According to r2SCAN+rVV10, CrTiSi3C5 in P3m1 (+1% biaxial strain in the (0001) plane) has a largest single-site spin moment (m_max) of 1.822 μB, a strain energy Es of 3.149 meV/atom and an average in-plane stress (tensile positive) of 4.494 GPa.
According to LC-ωPBE, FeF4 in Cmmm (+1.5% strain along [100], no Poisson relaxation) (remark: not the ground state) has a largest single-site spin moment (m_max) of 3.247 μB.
At the HSE06 level, Co5Ge in Amm2 shows a largest single-site spin moment (m_max) of 2.026 μB.
At the HSE03 level, MgMn2Zn4O7 in R3m (on the lattice of MgCd2Zn4O7) shows a largest single-site spin moment (m_max) of 4.286 μB.
According to PBEsol, BaSrLaRuO6 in R3 (+1.5% axial strain in the [11-20] direction) (remark: not the ground state) has a largest single-site spin moment (m_max) of 1.670 μB, a strain energy Es of 1.174 meV/atom and a uniaxial tensile stress (negative in compression) of 1.716 GPa.
At the PBEsol+U level, CuNiGe3O8 in Cm shows a largest single-site spin moment (m_max) of 1.815 μB.
At the PBEsol level, MnGa2Se4 in I-42m shows a largest single-site spin moment (m_max) of 4.119 μB. When MnGa2Se4 (I-4) is measured, the ordered moment is 4.8 μB (for Mn, neutron powder diffraction at 4.2 and 3 K).
According to LDA, VAl2F4 in I4/mmm has a largest single-site spin moment (m_max) of 2.044 μB.